First-principles data

compound  space group  measured  theory  remark  volume [Å³/atom]
SrMg2O3  Immm  -  mBEEF  -  12.3
ordered PbSnS<sub>1.5</sub>Te<sub>0.5</sub>  Pmm2  -  PET-OMat-S (machine-learned potential)  -  28.5
elemental iron  Fm-3m  Fe (Im-3m): volume 11.77 Å³/atom (300 K, diffraction)  r2SCAN  doubtful  12.1
MgZn<sub>2</sub>SnSe<sub>4</sub>  I-42m  -  HSE06  -  27.3
HfCoSi<sub>3</sub>  Cmmm  -  SevenNet-l3i5 (machine-learned potential)  -  14.6
dizirconium silicide  P-62m  Zr2Si (I4/mcm): volume 19.29 Å³/atom (diffraction)  TM  -  19.5
BeCd<sub>4</sub>S<sub>5</sub>  I-4  -  r2SCAN  -  22.7
Fe<sub>5</sub>Co<sub>6</sub>Al  Immm  -  EAM (force field)  -  11.6
Cd5HgO6  C2/m  -  rev-vdW-DF2  -  13.6
ScZrP<sub>2</sub>  P4/mmm  -  PET-OMAD-S (machine-learned potential)  -  17.9
Rh4NiPdZn6  I4/mmm  -  PBEsol  -  13.0
ZrTiB  Cm  -  HISS  -  14.9
UCoAl  P-62m  -  SevenNet-l3i5 (machine-learned potential)  -  16.6
Sc<sub>4</sub>P<sub>3</sub>Se  Pm-3m  -  HSE06  -  18.9
ordered Ba<sub>2</sub>Sn<sub>0.25</sub>Ge<sub>0.75</sub>P<sub>2</sub>  P1  -  PET-MAD-S 1.6 (machine-learned potential)  -  30.4
AuAsTe<sub>4</sub>  C2/m  -  PBEsol  -  26.1
Ca<sub>2</sub>Ta<sub>2</sub>NiPd<sub>11</sub>  I4/mmm  -  MACE-MPA-0 (machine-learned potential)  -  16.4
Ti<sub>4</sub>C<sub>2</sub>PSe  P-6m2  -  PET-OMAD-S (machine-learned potential)  -  12.6
ordered Na<sub>0.625</sub>Li<sub>0.375</sub>  Im-3m  -  WC  -  30.6
Sc<sub>6</sub>Ru<sub>3</sub>Ir<sub>2</sub>  Immm  -  MACE-MPA-0 (machine-learned potential)  -  17.9
HfPtSe<sub>3</sub>Te  P1  -  r2SCAN+D3(BJ)  -  25.3
Y<sub>2</sub>ZnSn  P2<sub>1</sub>/m  -  PET-OMat-S (machine-learned potential)  -  26.0
SrAu<sub>3</sub>  R-3m  -  AM05  -  23.6
ordered CsAl<sub>0.25</sub>Ga<sub>0.75</sub>H<sub>2</sub>  Cm  -  HSE06  -  23.2